With LAK, we obtain for GdYPt2Bi2 (R3m) (remark: doubtful: it includes the strain energy of another functional's geometry) a ΔE_f of -1.01 eV per atom. With LDA, we obtain for Ta1 Te2 (#205) an average DOS within approximately ±0.4 eV of the Fermi level of 1.207 states/eV per atom. With PBEsol, we obtain for Mo4GaSe8 (F-43m) a lattice constant a of 10.12 Å, a mass density of 6.957 g/cm³, an average nearest-neighbour interatomic distance of 2.438 Å, a d_min(Mo–first shell) of 2.455 Å and a maximum first-shell bond length around molybdenum of 2.871 Å. Experiment gives it a = 10.165 Å (100 K, diffraction). Calculations on CuScGaC2 (P-4m2) with LDA yield an average volume per atom of 12.7 Å3/atom. With PET-MAD-S 1.6 (machine-learned potential), we obtain for CdSnP2 (R3m) (-1.6% uniaxial strain along [1-100]) an average volume per atom of 25.6 Å3/atom. With PBE, we obtain for a two-dimensional crystal of Re1 Se1 Te1 (with the lattice vectors of WSeTe) an average DOS within approximately ±0.2 eV of the Fermi level of 0.423 states/eV per atom. Calculations on Cd1 Mg1 Te4 Zn2 (#6) with PET-MAD-S 1.6+D3(BJ) (machine-learned potential) yield a ΔE_f of -0.68 eV per atom. With non-SCC DFTB (tight binding), we obtain for w-BN (uniaxial strain ε = -2% along [11-20]) a calculated E_g (direct) of 8.670 eV. In the lab, BN (hexagonal (layered), P63/mmc) shows a smallest direct gap of 6.42 eV (film, 300 K, photocurrent excitation spectroscopy).